Computed values

Compound  Symmetry  System  measured  Functional  Remark  Result
Al6 Mo1 Ru2  #69  -  -  PET-OMat-S (machine-learned potential)  -  volume 14.5 Å³/atom
CH7N7O4  #7  at a pressure of 1 GPa  -  DD-r2SCANH  -  computed smallest direct gap 5.684 eV
In3 Sr1  #221  -  -  PBEsol  without LO-TO splitting  top optical phonon 142 cm-1
Co3Al2Si  P4/mmm  spins alternating (100) planes  -  mBEEF  -  net moment 0.00 μB/atom
33R-SiC  -  -  SiC (3C, F-43m): smallest direct gap = 6.0 eV (298 K)  HSE06  -  computed smallest direct gap 4.164 eV
Al4 Co2 Rh1 Ru1  #139  +1.5% (001) biaxial strain, out-of-plane dimension fixed  -  SCAN+rVV10  doubtful: the average over energy may be far from the value at the Fermi level itself, and can even change the other way  density of states within about 0.2 eV of the Fermi level 0.246 states/eV per atom
Br2 Ge1 La2  #164  under +3.38% shear between [1-100] and [11-20]  -  MACE-MPA-0+D3(BJ) (machine-learned potential)  -  energy relative to the unstrained cell 1.894 meV/atom; shear stress 0.557 GPa
Fe2 Pt5 Zn1  #139  FM  -  PBEsol  -  net moment 0.80 μB/atom
Fe2Ir4Au3  C2/m  -  -  PET-OMat-S (machine-learned potential)  -  lowest optical phonon at the zone centre (negative if imaginary) 64.32 cm⁻¹
Lu1 Mg2 O6 Sb1  #146  -  -  r2SCAN  -  volume 11.5 Å³/atom
In1 Sc1 Si2  #164  using the ScAlSi2 cell parameters  -  r2SCAN  -  mean distance to the nearest neighbour 2.543 Å; mean distance from the In site to its 4 nearest neighbours 2.645 Å
Mg3ZnSn2Si2O12  P1  -  -  r2SCAN  -  density 4.651 g/cm³; mean distance to the nearest neighbour 1.830 Å; lattice constant a 5.207 Å; lattice constant b 6.786 Å; lattice constant c 6.976 Å; mean distance from the Sn site to its 4 nearest neighbours 2.003 Å
Nb1 Pd1 Si1  #62  uniaxial strain ε = +2% along [100]  Nb1 Pd1 Si1 (Pnma): a = 6.43, b = 3.767, c = 7.444 Å (Guinier powder X-ray diffraction, on the paper's own axes)  r2SCAN  -  lattice constant a 6.594 Å; lattice constant b 3.711 Å; lattice constant c 7.438 Å; density 8.299 g/cm³; mean distance to the nearest neighbour 2.510 Å; shortest distance from Si to its first shell of neighbours 2.411 Å
Ag2 Li7  #162  -  -  MACE-MPA-0 (machine-learned potential)  -  energy of formation -0.11 eV/atom
C20H16Br2  #2  +1.6% (001) biaxial strain, out-of-plane dimension fixed  -  DSH  -  computed smallest direct gap 5.836 eV
Ba1 Pt2 Sr1 Zn3  #8  -  -  PET-OMat-S (machine-learned potential)  -  volume 23.2 Å³/atom
Si1 Sn1  #156  -  -  LDA  -  elastic constant C33 142.4 GPa; elastic constant C44 36.00 GPa; Poisson's ratio (Hill average) 0.233; Vickers hardness (empirical estimate) 6.502 GPa; longitudinal speed of sound in a polycrystal 5.116 km/s; transverse speed of sound in a polycrystal 3.019 km/s
H1 N1 Zr1  #93  -  -  RPA@r2SCAN  -  energy relative to the F-43m order 256.4 meV/atom
NdSBr  P4/nmm  -  -  PBEsol  -  energy of formation -1.89 eV/atom
Hf3 O18 Si3 Y4  #8  -  -  PBEsol  -  energy of formation -3.30 eV/atom
Al3 O2 Sc9  #164  -  -  rMS-RPBEl  doubtful: it includes the strain energy of another functional's geometry  energy of formation -1.03 eV/atom
C6 Si2 Ta3 W1  #156  -  -  MACE-MPA-0 (machine-learned potential)  without LO-TO splitting  top optical phonon 622 cm-1
Al1 Fe2 Ge1  #42  collinear AFM, moments changing sign from one (010) plane to the next  -  BEEF-vdW  -  density of states within about 0.4 eV of the Fermi level 0.907 states/eV per atom; largest spin moment on one atom 0.000 μB
C1 Y5  #166  uniaxial strain ε = +2.4% along [1-100]  -  TASK  -  density of states within about 0.2 eV of the Fermi level 1.041 states/eV per atom
Co1 Fe3 Ni6 Pd2  #99  -  -  PBEsol  -  density of states within about 0.4 eV of the Fermi level 0.846 states/eV per atom; spin polarisation near the Fermi level -57.29 %; largest spin moment on one atom 2.976 μB
ZrVW  Imma  -  -  PBEsol  -  volume 17.1 Å³/atom
Zn3Al3Si2TaO14  P321  -  -  r2SCAN  -  energy of formation -2.68 eV/atom
Co6 Nb1 Ni5  #65  -  -  HSE06  doubtful  energy of formation -0.09 eV/atom
Mg1 Pd4 Zn4  #139  -  -  vdW-DF2  doubtful: it includes the strain energy of another functional's geometry  energy of formation -0.33 eV/atom
Ge1 N8 Si2 Sn3  #8  at a pressure of 10 GPa  -  GW (G₀W₀@r2SCAN)  -  computed band gap 2.62 eV
Bi1 Si1 Te2 Ti2  #115  -  -  r2SCAN+rVV10  -  density of states within about 0.2 eV of the Fermi level 0.450 states/eV per atom
Ag2 Mo1 Te4  #121  -  -  rev-vdW-DF2  without LO-TO splitting  top optical phonon 255 cm-1